Ga1 I3 O9 (P63) by DFT (r2SCAN) → V/N 14.7 Å³/atom [experiment: volume = 14.56 Å³/atom (290 K, diffraction)]
TiTa2NbCo8 (R3m) by r2SCAN+rVV10 → D(E) averaged from about 0.4 eV below to about 0.4 eV above EF 1.081 states/eV per atom, spin polarization ratio near the Fermi energy 1.91 %, largest on-site spin moment 1.450 μB
Al1 Cu6 Sn1 (Pmm2) by DFT-PBEsol → computed energy gap 0.00 eV
Ga4 Se3 Te1 (P3m1) by PET-MAD-S 1.6+D3(BJ) (machine-learned potential) → lowest q = 0 optical phonon frequency ν_opt (minus sign if imaginary) 18.61 1/cm
Mg3 O5 Zn2 (C2/m), (001) in-plane biaxial strain of +1.6% by HSE06@PBE → computed energy gap 4.08 eV
As1 Br2 Cs1 Sn2 (P-6m2) by SevenNet-l3i5 (machine-learned potential) (remark: without LO-TO splitting) → ω_max(Γ) 129 1/cm
Hf1 O4 Zr1 (R-3m) by DFT-PBE → computed direct band gap 3.673 eV
Al1 Co1 Mn1 Nb1 (F-43m) by DFT-PBE (remark: doubtful: the gap is so narrow that the bands may be crossed or inverted) → computed direct band gap 0.151 eV
Ge9 Si1 (R3m) by GFN1-xTB (tight binding) → V/N 24.1 Å³/atom
1T-tin disulfide, (0001) in-plane biaxial strain of -0.8% by DFT (LDA) → computed direct band gap 1.666 eV [experiment: unstrained SnS2 (P-3m1): smallest direct gap = 2.88 eV (optical measurement)]
Mo (I4/mmm) by r2SCAN+rVV10 → V/N 15.9 Å³/atom [experiment: Mo (Im-3m): volume = 15.58 Å³/atom (diffraction)]
Ca3 Cd1 F8 (Cmmm) by DFT-PBE → longest Ca–X distance (X = first-shell neighbor) 2.389 Å
Hf1 O4 Ti1 (Cmmm) by hybrid DFT (HSE06) → computed energy gap 3.55 eV [experiment: Hf1 O4 Ti1 (orthorhombic, Pbcn): optical gap = 3.42 eV (nanostructure, nanocrystalline sputtered film, allowed indirect transition, optical transmission)]
NaBiS2 (sodium bismuth sulfide) (R-3m), (0001) in-plane biaxial strain of +1.6% by DFT (LDA) (remark: doubtful) → directionally averaged hole effective mass (harmonic mean) 0.736 m0
Hg1 Se2 Zn1 (P3m1) by PBE+D3(BJ) → heat of formation -0.39 eV per atom
Cd1 O4 Zn3 (P3m1), [0001] axis strained uniaxially by +3% by DFT-PBEsol → a 3.255 Å, c-axis length 11.20 Å, D_calc 6.021 g/cm³, average distance from each atom to its closest neighbor 1.993 Å, minimum distance from O to its nearest neighbors 1.950 Å, longest O–X distance (X = first-shell neighbor) 2.209 Å